Compound  Space group  Method  Result  observed
CsCl-type caesium auride  -  r²SCAN-L  lattice constant a 4.294 Å  a = 4.262 Å (CsCl type)
orthorhombic beryllium aluminum oxide  Pnma  AM05  lattice constant a 9.432 Å; lattice constant b 5.490 Å; lattice constant c 4.438 Å  a = 9.396, b = 5.471, c = 4.424 Å (298 K, diffraction, on the paper's own axes)
monoclinic iodine chloride  P21/c  r²SCAN+D4  lattice constant a 12.101 Å; lattice constant b 4.355 Å; lattice constant c 11.749 Å; cell angle β 115.64 degrees  -
orthorhombic Cu2Y  Imma  DFT (r2SCAN)  lattice constant a 4.285 Å; lattice constant b 6.868 Å; lattice constant c 7.203 Å  a = 4.308, b = 6.891, c = 7.303 Å (diffraction, on the paper's own axes)